DFT results

When Mg₄AuGa (space group I422, No. 97) is calculated with AM05, the formation energy is -0.27 eV per atom.
When LiSrSb (space group P4/nmm) is calculated with GGA-PBEsol (remark: doubtful), the electron effective mass is 0.15 electron masses.
When IrIn₆ (space group P4/mmm, No. 123) (biaxial ε∥ = +1.5%, (110) plane) is calculated with GGA-PBEsol, the energy relative to the unstrained cell is 0.687 meV/atom and the mean in-plane stress, positive in tension is 0.636 GPa.
We ran GGA-PBEsol on CsLiCdS₂ (space group I-4m2, No. 119) (remark: without LO-TO splitting) and found that its highest zone-center phonon is 330 cm⁻¹.
We ran r2SCAN-L on AgCuGa₂O₄ (space group P-6m2, No. 187) (remark: doubtful) and found that its hole mass (harmonic mean over directions) is 5.094 m_e.
We ran GGA-PBEsol on Mg₂ZnY₂Mn (space group I4mm, No. 107) (remark: doubtful: the cell and its end members may not have kept one structure) and found that its energy of mixing from Mg3Y2Mn and Zn3Y2Mn in the P4/mmm structure is 18.59 meV/atom.
When SO2 (space group Pmc21) is calculated with r2SCAN+D3(BJ) (remark: doubtful: two programs disagree under rVV10), the volume is 13.5 Å³ per atom. In the lab, SO2 (Aea2) shows a volume of 18.45 Å³/atom (143 K, diffraction).
When Al₆NP₂As₃ (space group P3m1, No. 156) is calculated with GGA-PBEsol, the formation energy is -0.45 eV per atom.
When ScAl₃N₄ (space group Amm2, No. 38) (ε_[010] = -2.4%, uniaxial) is calculated with SOGGA, the volume is 11.3 Å³ per atom.
When MgPt2Co (space group C2/m) is calculated with GGA-PBEsol, the magnetic moment is 0.52 μB per atom.
We ran r2SCAN+SOC on Sn₃SeS₂ (space group C2/m, No. 12) and found that its volume is 25.4 Å³ per atom.
We ran MACE-MPA-0 (machine-learned potential) on Rb₂KInBr₄ (space group P2/m, No. 10) and found that its volume is 40.5 Å³ per atom.
When Cs₂LiRhF₆ (space group P-3m1, No. 164) is calculated with HSE (remark: doubtful), the electron effective mass is 6.22 electron masses.
We ran r²SCAN on In₃Al₄SbAs₆ (space group Cm, No. 8) and found that its formation energy is -0.47 eV per atom.
When As₂O₃ (space group P31c, No. 159) (at a pressure of 10 GPa) is calculated with GGA-PBEsol (remark: doubtful: two programs disagree under PBEsol), the birefringence (extraordinary less ordinary index) is 0.157. When As2O3 (claudetite, P21/c) at ambient pressure is measured, the size of the birefringence is 0.14 (greatest minus least index).
When Mg₂GeSn (space group I4/mmm, No. 139) is calculated with GGA-PBEsol, the formation energy is -0.13 eV per atom.